Calculations on ZrPtS4 in P-3m1 with DFT-LDA (remark: doubtful: the gap is so narrow that the bands may be inverted) yield an electron band mass of 0.52 mₑ.
Calculations on TiSiO4 in C2221 with PW91 (remark: doubtful) yield an electron band mass of 6.80 mₑ.
With GGA-PBE, we obtain for tetragonal Al<sub>2</sub>YInN<sub>4</sub> in P-42m, tetragonal an electron band mass of 0.22 mₑ.
Calculations on Ge3Si3N8 in C2 (-1.2% biaxial strain in the (010) plane) with GGA-PBE yield an electron band mass of 0.36 mₑ.
With GGA-PBE, we obtain for monoclinic NbTaLi<sub>2</sub>O<sub>6</sub> in C2, monoclinic an electron band mass of 1.71 mₑ.
With PW91, we obtain for orthorhombic Ti<sub>2</sub>PbBaO<sub>6</sub> in Pmm2, orthorhombic (sheared by +3% between the [001] and [010] axes) (remark: doubtful) an electron band mass of 0.71 mₑ.
Calculations on rhombohedral AlGaO<sub>3</sub> in R3m, rhombohedral (-0.8% equibiaxial strain in (11-20)) with TASK yield an electron band mass of 0.35 mₑ.
Calculations on quartz (SiO<sub>2</sub>) in P3<sub>2</sub>21, trigonal (+1% equibiaxial strain in (0001)) with PBE+D4 (remark: doubtful: the differences between the cells may be largely numerical noise or rounding) yield an electron band mass of 0.50 mₑ. When SiO2 (amorphous) is measured, the electron mass is 0.5 m_e (film, tunnelling effective mass, thermally grown thin oxide, Fowler-Nordheim tunnelling).
With GGA-PBE, we obtain for InGaMgO4 in R3m (+1% uniaxial strain along [0001]) an electron band mass of 0.23 mₑ.
Calculations on trigonal ZnCdTe<sub>2</sub> in P3m1, trigonal with mBJ yield an electron band mass of 0.16 mₑ.
Calculations on tetragonal HfGeO<sub>4</sub> in I-4m2, tetragonal with r2SCAN+rVV10 yield an electron band mass of 0.50 mₑ.
Calculations on orthorhombic AsNbO<sub>4</sub> in Pna2<sub>1</sub>, orthorhombic (under uniaxial strain of +1.6% in the [001] direction) with GGA-PBEsol (remark: doubtful) yield an electron band mass of 2.57 mₑ.
With GGA-PBEsol, we obtain for β-Mg<sub>2</sub>P<sub>2</sub>O<sub>7</sub> (+1.6% equibiaxial strain in (001)) an electron band mass of 0.46 mₑ.
Calculations on monoclinic SnGeO<sub>2</sub> in Cm, monoclinic with DFT-LDA yield an electron band mass of 0.44 mₑ.
With DFT-LDA, we obtain for monoclinic AlScO<sub>3</sub> in Cm, monoclinic an electron band mass of 0.78 mₑ.
Calculations on cubic TiSrO<sub>3</sub> with GGA-PBE yield an electron band mass of 0.58 mₑ. Measurements on it find an electron mass of 1.5 mₑ (a cyclotron mass, at a low temperature, by quantum oscillations, on electron-doped single crystals).
With r²SCAN, we obtain for tetragonal GeSi<sub>4</sub>C<sub>5</sub> in I-4m2, tetragonal (remark: doubtful) an electron band mass of 0.30 mₑ.
With GGA-PBE, we obtain for a two-dimensional crystal of BiSbSe<sub>3</sub> an electron band mass of 0.11 mₑ.
With r²SCAN, we obtain for trigonal Mo<sub>2</sub>Se<sub>3</sub>Te in P3m1, trigonal (+0.5% equibiaxial strain in (0001)) an electron band mass of 0.55 mₑ.
Calculations on M'-TaYO<sub>4</sub> in P2/c, monoclinic (under uniaxial strain of -0.8% in the [100] direction) with GGA-PBE yield an electron band mass of 1.89 mₑ.
Calculations on FeGa3 in P42/mnm (on the lattice of OsGa3) with r²SCAN (remark: doubtful) yield an electron band mass of 1.81 mₑ.
Calculations on ZrSi7C8 in P3m1 with DFT-LDA yield an electron band mass of 0.96 mₑ.
With DFT-LDA, we obtain for cubic TaAgO<sub>3</sub> (+3% equibiaxial strain in (001)) an electron band mass of 0.32 mₑ.
Calculations on ferroelectric orthorhombic ZrO<sub>2</sub> with r²SCAN (remark: doubtful) yield an electron band mass of 2.04 mₑ.
With GGA-PBEsol, we obtain for hexagonal InLiO<sub>2</sub> in P-6m2, hexagonal an electron band mass of 0.17 mₑ.
With PBE+D3(BJ), we obtain for hexagonal MoWSe<sub>2</sub>Te<sub>2</sub> in P-6m2, hexagonal an electron band mass of 0.43 mₑ.
Calculations on tetragonal CuLaOS in P4/nmm, tetragonal with GGA-PBE yield an electron band mass of 0.65 mₑ.
Calculations on CsKAgLaCl6 in F-43m with GGA-PBE yield an electron band mass of 0.63 mₑ.
With GGA-PBEsol, we obtain for BaSrZr2O6 in Pmm2 (-3% uniaxial strain along [001]) an electron band mass of 0.49 mₑ.
Calculations on cubic ScGe<sub>2</sub>TaO<sub>6</sub> in Fm-3m, cubic with GGA-PBE yield an electron band mass of 0.28 mₑ.
With rev-vdW-DF2, we obtain for Ag2Nb4O11 in C2/m (remark: doubtful) an electron band mass of 1.29 mₑ.
With GGA-PBEsol, we obtain for monoclinic Sn<sub>2</sub>TeO<sub>5</sub> in C2/c, monoclinic an electron band mass of 0.42 mₑ.